DFT results

Compound, Space group, Case, Functional, E_form [eV atom⁻¹], experimental value
thallium monosulfide, "Pnma, No. 62", -, DFT (r2SCAN), -0.3, TlS (I4/mcm): formation enthalpy -52.72 kJ/mol (298 K)
CoCrO₂(OH)₂, "Pmc2₁, No. 26", -, DFT (r2SCAN), -1.6, -
K₂AgCuF₆, "P4/mbm, No. 127", -, DFT (r2SCAN), -2.2, -
Na2MgC4, I-4m2, -, DFT (r2SCAN), 0.3, -
Zr₃Bi₂Te, "P6₃/mmc, No. 194", spin polarisation off, DFT (r2SCAN), -0.6, -
ZrPdB, F-43m, -, DFT (r2SCAN), -0.4, -
lithium magnesium phosphate, "R3, No. 146", -, DFT (r2SCAN), -2.7, -
BaCdO2, R-3m, -, r²SCANh, -1.9, -
Hf₂O₃(OH)₂, "P2₁/m, No. 11", -, hybrid DFT (HSE06), -2.7, -
B₂H₅Cl, "P2₁/m, No. 11", -, r²SCAN+rVV10, -0.2, -
K₂SbI₆, "P2₁/c, No. 14", -, r²SCAN+rVV10, -0.9, -
Ta₂Nb₂B₃C, "Cmcm, No. 63", -, DFT (PBE), -0.7, -
V₄Ni₇Sb₄, "P4̄2m, No. 111", -, DFT (r2SCAN), -0.1, -
KVN2, P4/nmm, -, r²SCAN+rVV10, -1.0, -
Ba₂AgIO₆, "Fm3̄m, No. 225", -, r²SCAN+rVV10, -1.7, -
SrBiTe, "Pmn2₁, No. 31", -, DFT (r2SCAN), -1.3, -
LiCaGe₂, "Pnma, No. 62", -, DFT (PBE), -0.5, -
Th₃Mn₂Fe₅Co₂, "C2/m, No. 12", -, DFT (r2SCAN), 0.0, -
KRa₂Nb₃O₁₀, "Cmc2₁, No. 36", -, hybrid DFT (HSE06), -2.8, -
beta-PtI2, P21/c, -, r²SCAN+D4, -0.2, PtI2 (phase not stated): formation enthalpy -16.7 kJ/mol (298 K)
silicon nitride, "R3c, No. 161", -, DFT (PBE), -0.9, "Si3N4 (P63): formation enthalpy -828 kJ/mol (powder, 298.15 K, fluorine combustion calorimetry)"
RbCdSb, "P4/nmm, No. 129", -, r²SCAN+rVV10, -0.5, -
Ti2TcAl, Fm-3m, -, DFT (r2SCAN), -0.5, -
potassium sulfite, "P3̄m1, No. 164", -, DFT (r2SCAN), -1.9, formation enthalpy -266.9 kcal/mol (hexagonal)
CuHgSeI, "Pc, No. 7", -, r²SCAN+rVV10, -0.2, -
YNi₄Pd, "F4̄3m, No. 216", -, DFT (r2SCAN), -0.3, -
Ca₂Ni₃Ru₃B₄, "Cmmm, No. 65", -, DFT (r2SCAN), -0.4, -
CsCaBi, Pnma, -, r²SCAN+rVV10, -0.9, -
CuPO₃, "I4̄m2, No. 119", -, DFT (PBE), -1.5, -
Cs₂PdI₂Br₄, "I4/mmm, No. 139", -, r²SCAN+rVV10, -1.1, -
Mg₃In₂Si₃O₁₂, "Ia3̄d, No. 230", -, hybrid DFT (HSE06), -2.5, -
Cu₂ZnTiS₄, "P222, No. 16", -, DFT (r2SCAN), -0.8, -